Simulation summary

Formula & Space group & Case & Theory & Remark & Result & experiment \\
\hline
monoclinic NbMoTe$_4$ & Cm & - & rev-vdW-DF2 & - & volume 27.1 Å³ per atom & - \\
orthorhombic Hf$_2$TiSiO$_8$ & Cmm2 & - & r²SCAN & - & computed lowest direct bandgap 2.492 eV & - \\
orthorhombic Co$_3$Cu$_3$Sn$_2$ & Pmm2 & [010] axis strained uniaxially by -0.75% & GGA-PBEsol & - & magnetic moment 0.23 μB per atom & - \\
orthorhombic BaPbZr$_2$O$_6$ & Pmm2 & +1.5% isotropic strain within the (001) plane & HSE06@PBE & - & computed lowest direct bandgap 4.777 eV & - \\
rhombohedral GaAlO$_3$ & R-3 & [0001] axis strained by +2.4%, remaining dimensions unchanged & LDA & - & orientationally averaged effective hole mass (harmonic average) 1.605 m0 & - \\
hexagonal MoB$_2$ & P6$_3$/mmc & +1.5% isotropic strain within the (11-20) plane & AM05 & - & computed band-gap energy 0.00 eV & unstrained MoB2 (phase not stated): band gap 0 eV (a metal, no gap) \\
monoclinic V$_3$Ag$_4$ZnO$_8$ & C2/m & - & PBE+U & - & heat of formation -1.64 eV atom⁻¹ & - \\
trigonal Sr$_2$GeMnO$_6$ & P-3m1 & at 1.5 GPa & GGA-PBE & not the ground state & magnetic moment 0.30 μB per atom & - \\
orthorhombic Ti$_2$TaPd$_3$Si$_3$ & Amm2 & +4.5% [010]/[100] shear strain & LDA & - & N(E) within ~0.2 eV of E$_F$ 0.507 states/eV per atom & - \\
monoclinic RuNiGe$_2$ & P2$_1$ & at 12 GPa & r²SCAN & - & computed band-gap energy 0.00 eV & - \\
Al3P2As & P3m1 & -2.4% biaxial strain in the (0001) plane & r²SCAN & - & computed band-gap energy 1.44 eV & - \\
B20 PtAl & - & at 2 GPa & RPBE & doubtful & N(E) within ~0.2 eV of E$_F$ 0.173 states/eV per atom & - \\
rhombohedral MgV$_3$Sn & R-3m & - & GGA-PBE & - & volume 17.6 Å³ per atom & - \\
Li2GeMoO6 & R-3 & - & GGA-PBEsol & - & heat of formation -2.01 eV atom⁻¹ & - \\
CaLaAuSi3 & Amm2 & - & PET-MAD-S 1.6 (machine-learned potential) & - & volume 22.0 Å³ per atom & - \\
CdCl2-type NiCl$_2$ & R-3m & +2% biaxial strain parallel to (0001), zero out-of-plane strain & LDA & without LO-TO splitting & top zone-centre optical mode 277 cm-1 & - \\
hexagonal V$_2$SeS & P-6m2 & - & GGA-PBEsol & - & heat of formation -0.80 eV atom⁻¹ & - \\
orthorhombic MnTiO$_2$Br$_2$ & Pmm2 & [100] axis strained uniaxially by -1% & rev-vdW-DF2 & - & computed band-gap energy 0.00 eV & - \\
CoNiCuSn & P21/m & -0.75% uniaxial strain along [001] & GGA-PBE & - & magnetic moment 0.32 μB per atom & - \\
Al4P2AsSb & Cm & +3% uniaxial strain along [010] & PBE+D3 & - & effective mass of electrons 0.36 m0 & - \\
InGaSe$_2$ & - & isolated sheet & rSCAN & - & effective mass of electrons 0.17 m0 & - \\
wurtzite CdTe & - & - & LDA & - & lowest ω$_{opt}$(Γ) (< 0 if imaginary) 29.23 cm-1 & - \\
rhombohedral Pb$_2$CGe & R3m & - & PET-MAD-S 1.6 (machine-learned potential) & - & volume 25.3 Å³ per atom & - \\
monoclinic TiSiO$_4$ & Cc & lattice fixed to that of GeSiO$_4$ & PBE+U & - & computed lowest direct bandgap 4.115 eV & - \\
NaBr & P63/mmc & started as wurtzite & PET-MAD-S 1.6 (machine-learned potential) & - & volume 32.2 Å³ per atom & NaBr (Fm-3m): volume 26.64 Å³/atom (diffraction) \\
TaHf2N3 & P-6m2 & on the lattice of TaNb2N3 & GGA-PBEsol & - & N(E) within ~0.2 eV of E$_F$ 0.511 states/eV per atom & - \\
orthorhombic CoZnSiO$_4$ & Imma & -2% isotropic strain within the (100) plane & rigid-ion Morse (force field) & - & E(ε) − E(0) 8.924 meV/atom; average of the two in-plane principal stresses (tension taken as positive) -7.356 GPa & - \\
monoclinic Ge$_2$COS & Cc & - & GGA-PBEsol & doubtful: it includes the strain energy of another functional's geometry & heat of formation -0.16 eV atom⁻¹ & - \\
cubic Na$_3$LiBr$_4$ & P-43m & - & GGA-PBEsol & - & effective mass of electrons 0.41 m0 & - \\
cubic Hf$_4$Fe$_6$CoGe$_6$ & Im-3m & - & GGA-PBE & - & a-axis lattice constant 7.866 Å & - \\
monoclinic NiPdGeSi & Pm & -2% isotropic strain within the (100) plane & GGA-PBEsol & - & N(E) within ~0.2 eV of E$_F$ 0.262 states/eV per atom; E(ε) − E(0) 7.840 meV/atom; average of the two in-plane principal stresses (tension taken as positive) -4.053 GPa & - \\
TiSeTe & P3m1 & - & r²SCAN & - & N(E) within ~0.2 eV of E$_F$ 0.355 states/eV per atom & - \\